Calculated properties

When Li5NI2 (Immm) is calculated with AK13, the average electron effective mass is 0.56 m_e.
We ran AM05 on Ba2SrNBi (P4/mmm) and found that its single-crystal elastic constant C44 is 33.65 GPa, its VRH Poisson's ratio is 0.206, its polycrystalline longitudinal elastic wave velocity v_l is 3.566 km s⁻¹, its transverse acoustic velocity v_T in polycrystalline form is 2.169 km s⁻¹ and its Debye temperature from elastic wave velocities is 225.8 K.
When In₆BP₄As₃ (R3m, rhombohedral) is calculated with PET-OMat-S (machine-learned potential), the heat of formation is -0.06 eV atom⁻¹.
We ran r²SCAN+D3(BJ) on CaSn₂Sb (P4/mmm, tetragonal) and found that its V/N is 26.4 Å³/atom.
When Pb₂Sn₂SeTe₃ (R3m, rhombohedral) is calculated with r²SCAN+SOC, the heat of formation is -0.37 eV atom⁻¹.
We ran PET-MAD-S 1.6 (machine-learned potential) on RbY₂TlSe₄ (P-6m2, hexagonal) and found that its V/N is 30.0 Å³/atom.
We ran r²SCAN on Mg₂TaCu (I4/mmm, tetragonal) and found that its phonon-induced electrical resistivity parallel to the basal plane at room temperature is 35.04 μΩ-cm, its phonon contribution to the c-axis resistivity at room temperature is 38.17 μΩ-cm, its λ is 0.417 and its electronic mean free path ℓ at room temperature is 4.335 nm.
We ran PET-OMat-S (machine-learned potential) on HfZrNi₄Al₂ (P-6m2, hexagonal) and found that its single-crystal elastic constant C44 is 57.06 GPa, its VRH Poisson's ratio is 0.315, its polycrystalline longitudinal elastic wave velocity v_l is 5.410 km s⁻¹, its transverse acoustic velocity v_T in polycrystalline form is 2.811 km s⁻¹ and its Debye temperature from elastic wave velocities is 383.9 K.
We ran PET-OMat-S (machine-learned potential) on LaAuZnP₂ (P3m1, trigonal) and found that its lowest optical-branch frequency at the BZ center (negative for an imaginary mode) is 57.85 cm-1.
When Sc₂ZnGeN₄ (I-4, tetragonal) (+1.6% biaxial strain in the (110) plane) is calculated with r²SCAN, the cell length c is 9.501 Å, the theoretical density is 4.513 g cm⁻³, the average nearest-neighbor distance ⟨d_NN⟩ is 1.963 Å, the shortest center-to-vertex distance in the N coordination polyhedron is 1.887 Å, the maximum first-shell bond length around nitrogen is 2.123 Å and the strain perpendicular to the (110) plane is -1.522 %.
We ran PET-OMat-S (machine-learned potential) on La2ScAg3 (P4/mmm) and found that its lowest optical-branch frequency at the BZ center (negative for an imaginary mode) is 49.30 cm-1.
When CsRbK₂ZnSb₂ (R3m, rhombohedral) is calculated with PBEsol, the lowest optical-branch frequency at the BZ center (negative for an imaginary mode) is 20.85 cm-1.
When Ga2B2As3Sb (R3m) is calculated with LDA, the lowest optical-branch frequency at the BZ center (negative for an imaginary mode) is 51.71 cm-1.
We ran LAK on YNiSi₂ (Amm2, orthorhombic) (remark: doubtful: it includes the strain energy of another functional's geometry) and found that its heat of formation is -0.35 eV atom⁻¹.
When Zr₃Rh₂NiGa₃ (P-62m, hexagonal) is calculated with BEEF-vdW, the V/N is 16.9 Å³/atom.
When Ba₄Li₃AgSb₄ (Imm2, orthorhombic) is calculated with PET-OMat-S+D3(BJ) (machine-learned potential) (remark: without LO-TO splitting), the maximum zone-center phonon frequency (no LO-TO splitting) is 360 cm-1.
When RuNiCuAl₃ (Amm2, orthorhombic) is calculated with PBEsol, the bulk modulus is 153 GPa.
When HfZr3Cl8 (R3m) is calculated with HSE06+D3, the calculated smallest direct gap is 1.502 eV.
When As₂OSe₂ (C2/m, monoclinic) is calculated with HLE16, the average electronic part of the relative permittivity is 9.299 and the orientationally averaged refractive index in the long-wavelength limit is 3.049.
When HfRuCoAl (F-43m, cubic) is calculated with MACE-MPA-0 (machine-learned potential), the heat of formation is -0.65 eV atom⁻¹.
When vanadium aluminium carbide (R-3m, rhombohedral) is calculated with HSE06 (remark: doubtful: it includes the strain energy of another functional's geometry), the relative energy vs. the P63/mmc polymorph is 109.6 meV/atom.
When CsRbHOI (Cm, monoclinic) is calculated with SevenNet-l3i5 (machine-learned potential), the heat of formation is -1.41 eV atom⁻¹.
We ran PET-OMAD-S (machine-learned potential) on HfZrPtTe5S (Cm) (remark: doubtful: it includes the strain energy of another functional's geometry) and found that its heat of formation is -0.69 eV atom⁻¹.
We ran PBEsol on SrCu3O4 (Cmmm) (-1% uniaxial strain along [010]) (remark: doubtful) and found that its V/N is 13.1 Å³/atom.
When Mg₄LaY (F-43m, cubic) (-1.5% biaxial strain in the (110) plane) is calculated with HSE06, the DOS near E_F (about ±0.2 eV) is 0.753 states/eV per atom, the total energy per atom referenced to zero strain is 3.247 meV/atom and the average in-plane normal stress (+ tensile, − compressive) is -1.281 GPa.
We ran MACE-MPA-0 (machine-learned potential) on KAgTl₂O₂ (Cm, monoclinic) (remark: without LO-TO splitting) and found that its maximum zone-center phonon frequency (no LO-TO splitting) is 352 cm-1.
We ran PET-OMat-S (machine-learned potential) on Mg₃ZnSe₄ (P-43m, cubic) and found that its average lattice thermal conductivity at room temperature is 12.71 W/(m K) and its orientation-averaged phonon thermal conductivity at room temperature for isotopically pure material is 13.47 W/(m K).
We ran PBEsol on KCdP (P6₃/mmc, hexagonal) and found that its directionally averaged hole effective mass (harmonic mean) is 0.079 m_e, its G_H is 21.94 GPa, its Hill-averaged Young's modulus is 54.02 GPa, its single-crystal elastic constant C11 is 102.8 GPa and its single-crystal elastic constant C12 is 39.79 GPa.
When strontium hexafluoroplumbate(IV) (R-3m, rhombohedral) is calculated with HSE06, the theoretical density is 5.739 g cm⁻³, the average nearest-neighbor distance ⟨d_NN⟩ is 2.137 Å, the a is 7.388 Å, the cell length c is 7.506 Å and the average Pb-site bond length (6 nearest neighbors) is 2.058 Å.
When PdP2S6 (Pmna) is calculated with HSE06, the heat of formation is -0.25 eV atom⁻¹.
When RuGa₂ (Fddd, orthorhombic) is calculated with PBEsol, the G_H is 98.98 GPa, the Hill-averaged Young's modulus is 251.3 GPa, the VRH Poisson's ratio is 0.270, the polycrystalline longitudinal elastic wave velocity v_l is 5.718 km s⁻¹, the transverse acoustic velocity v_T in polycrystalline form is 3.211 km s⁻¹ and the Debye temperature from elastic wave velocities is 442.8 K. In experiments on it, the Debye temperature is 450 K (orthorhombic TiSi2 type, ceramic, from elastic constants, ultrasonic pulse echo).
When AlB2-type hafnium diboride (P6/mmm, hexagonal) is calculated with TM, the DOS near E_F (about ±0.2 eV) is 0.093 states/eV per atom.